Simulation summary

Crystal, Space group, Case, Functional, Remark, Calculated E_gap [eV], measured
PtFe, Pm-3m, -, MS2, not the ground state, 0.00, "PtFe (P4/mmm): band gap = 0 eV (metallic, no gap)"
ordered BaZr0.5Ti0.5O3, Amm2, "biaxial ε_∥ = +1%, (100) plane", HSEsol, -, 4.34, "unstrained BaZr0.5Ti0.5O3 (alloy, Pm-3m): band gap = 3.3 eV (diffuse reflectance)"
Cs3AlF6, Fm-3m, -, HSE06, -, 8.29, -
WSeTe, P-6m2, "biaxial ε_∥ = +3%, (0001) plane", PBE0@PBE, -, 1.40, -
ordered In0.75Ga0.25P0.75As0.25, Pmm2, "biaxial ε_∥ = +2.4%, (001) plane", PBEsol, -, 0.31, -
Re2Al, I4/mmm, -, AM05, -, 0.00, -
rutile MgF2, P42/mnm, -1.2% biaxial strain in the (001) plane, PBE, -, 7.14, unstrained MgF2 (P42/mnm): band gap = 12.4 eV (reflectance)
AgAl3, I4/mmm, -, PBEsol, -, 0.00, -
GeO, Cmc21, -, HSE06@PBE, -, 2.75, -
CsCl-type PdLi, Pm-3m, "biaxial ε_∥ = +2%, (001) plane", PBEsol, -, 0.00, -
SnMoSe4, P-3m1, at a pressure of 2 GPa, PBE+D3(BJ), -, 0.00, -
PtTe, P63/mmc, at a pressure of 1 GPa, HSE06, -, 0.00, "PtTe (R-3m) at ambient pressure: band gap = 0 eV (a metal, no gap)"
ZrSi2O6, C222, "uniaxial [010] strain of -3%, laterally clamped", HSE06@PBE, -, 6.82, -
Bi2SbS3, P-3m1, -, revTPSS, -, 0.00, -
ZrSnCl6, P-31m, -, r2SCAN, -, 2.62, -
BiSbTe3, -, "sheet, isotropic in-plane strain of -3%", PBE+D3(BJ), -, 1.02, -
La2Ru6InSi3, Pmm2, +3% uniaxial deformation along [001], RPBE, -, 0.00, -
LaYO3, P3m1, -, GW (G0W0@PBE), -, 5.70, -
lambda-Ta2O5, Pbam, at 10 GPa, PBE, -, 2.29, "Ta2O5 (Amm2) at ambient pressure: band gap = 4.0 eV (powder, diffuse reflectance)"
AlBN2, Pmm2, at a pressure of 1 GPa, LDA, -, 2.70, -
AlB7N8, P-6m2, at a pressure of 1 GPa, PBE+D3(BJ), -, 2.20, -
Ti2Ta2NbCo5, P4/mmm, "biaxial ε_∥ = +3%, (110) plane", PBEsol, -, 0.00, -
Mg14SiBi, Amm2, "+1.5% biaxial strain in the (001) plane, other dimensions held", PBE, -, 0.00, -
ordered Si0.5Ge0.5, R-3m, "biaxial ε_∥ = +3%, (10-10) plane", HSE06, "doubtful: the step to a band edge, which was taken from another method's bands, may not hold here", 0.51, "Si0.5Ge0.5 (alloy, amorphous): optical gap = 1.45 eV (film, hydrogenated a-Si,Ge:H, about 50 at.% Ge, glow discharge, Tauc plot)"